First-principles data

orthorhombic Ag7In [Fmmm, orthorhombic] by rev-vdW-DF2 (remark: doubtful: it includes the strain energy of another functional's geometry) => energy of formation -0.03 eV/atom
rhombohedral PtNi [R-3m, rhombohedral], ferromagnetic by BEEF-vdW (remark: doubtful: it includes the strain energy of another functional's geometry) => energy of formation -0.02 eV/atom; vs expt.: PtNi (P4/mmm): formation enthalpy = -19 kJ/mol (298 K, calorimetry)
trigonal Ta2TiSi2C5 [P3m1, trigonal], 10% unlike-species pairs, P3m1 ordering by PET-OMAD-S (machine-learned potential) => energy of formation -0.04 eV/atom
tetragonal CaNiCl4 [I4/mcm, tetragonal] by DFT-HSE06 => energy of formation -1.64 eV/atom